Simulation summary

Within r²SCAN, cubic IrP3 (iridium triphosphide) (Im-3, #204) (on the lattice of IrAs3) is found to have a polycrystalline shear modulus in the Voigt-Reuss-Hill approximation of 93.55 GPa, a Hill Young's modulus EH of 196.4 GPa, a second-order elastic constant C11 of 199.3 GPa, a second-order elastic constant C12 of 9.35 GPa and a second-order elastic constant C44 of 92.61 GPa. hexagonal CuBC (P-6m2, #187) was studied in LAK, where its near-Fermi-level density of states (DOS, window half-width ≈ 0.2 eV) equals 0.119 states/eV per atom. Ga3Al3P5As (Pmm2) was studied in PBE, where its hole effective mass (harmonic mean over directions) equals 0.272 m_0, its polycrystalline shear modulus in the Voigt-Reuss-Hill approximation equals 47.65 GPa, its Hill Young's modulus EH equals 118.5 GPa, its Poisson's ratio (Voigt–Reuss–Hill average) equals 0.244 and its Vickers hardness (empirical model) equals 7.195 GPa. Within HSE06@PBE, tetragonal Pb3STe2 (I4/mmm, #139) (+1.2% uniaxial strain along [001]) is found to have a calculated minimum direct energy gap of 0.430 eV. Within r²SCAN, SbNb2AsO10 (Pm) is found to have a lattice constant a of 3.855 Å, a lattice constant b of 3.730 Å, a c lattice constant of 12.63 Å, a crystal density of 4.961 g cm⁻³, a mean distance to the closest neighbouring atom of 1.864 Å and a β angle of the conventional unit cell of 91.98 deg. TiMoN2 (P-3m1) was studied in PET-OMat-S (machine-learned potential), where its second-order elastic constant C44 equals 210.8 GPa, its Poisson's ratio (Voigt–Reuss–Hill average) equals 0.246, its longitudinal wave velocity of the polycrystalline aggregate equals 8.676 km/s, its S-wave velocity of the polycrystalline material equals 5.033 km/s and its elastic Debye temperature θD equals 774.0 K. rhombohedral TiFe2BaO6 (R3, #146) was studied in PET-OMat-S (machine-learned potential), where its second-order elastic constant C44 equals 37.15 GPa, its Poisson's ratio (Voigt–Reuss–Hill average) equals 0.319, its longitudinal wave velocity of the polycrystalline aggregate equals 6.299 km/s, its S-wave velocity of the polycrystalline material equals 3.250 km/s and its elastic Debye temperature θD equals 469.0 K. Within HSE06@PBE, monoclinic LiGeTaO5 (C2/c, #15) is found to have a calculated minimum direct energy gap of 5.782 eV. SbTiNbO6 (P-1) (-1% biaxial strain in the (001) plane) was studied in r²SCAN, where its calculated minimum direct energy gap equals 2.603 eV. Within r²SCAN+SOC, tetragonal WHf2C3 (I4/mmm, #139) is found to have a formation energy from the elements of -0.68 eV per atom. Within PBE+D3(BJ), trigonal AlB3N3As (P3m1, #156) is found to have a near-Fermi-level density of states (DOS, window half-width ≈ 0.2 eV) of 0.108 states/eV per atom. trigonal La2O2Se (lanthanum oxyselenide) (P-3m1, #164) was studied in PBE, where its softest optical mode frequency at q = 0 (negative if unstable) equals 97.91 cm-1. Within PBEsol, Sc2AlInN4 (Imma) (at 9 GPa) is found to have a calculated E_gap of 0.50 eV. In experiments on unstrained Ba2ZrTiO6 (alloy, Pm-3m), the band gap is 3.3 eV (diffuse reflectance). Within PBE, Ba2ZrTiO6 (P4/mmm) (-0.8% uniaxial strain along [001]) is found to have a calculated E_gap of 2.24 eV. Within PBEsol, tetragonal Ga2Th (I41/amd, #141) (-0.8% biaxial strain in the (001) plane) is found to have a strain energy of 1.709 meV per atom and a direction-averaged in-plane stress σip (positive for tension) of -1.676 GPa. Within LDA, cubic GaZnY6C2 (Fm-3m, #225) is found to have a near-Fermi-level density of states (DOS, window half-width ≈ 0.2 eV) of 1.169 states/eV per atom.